Relaxed structures from a DFT study of AlSb (F-43m) with Ge on 6.25% of the Sb sites (1.1×10²¹ cm⁻³); periodic array of neutral dopants, at the undoped r2SCAN+rVV10 lattice

They can include metastable forms, forms that only their symmetry keeps from distorting, and reference structures, such as a clean host or a free molecule. Many lattices were held, and may come from another functional.

A doped cell (Al16GeSb15), relaxed in r2SCAN on the undoped crystal's lattice:
{"group": "I-43m", "cell": {"a": 12.316}, "sites": [["Al", "8c", 0.1163, 0.1163, 0.8837], ["Al", "24g", 0.1256, 0.3742, 0.6258], ["Ge", "2a", 0, 0, 0], ["Sb", "6b", 0, 0, 0.5], ["Sb", "24g", 0.0012, 0.2481, 0.7519]]}
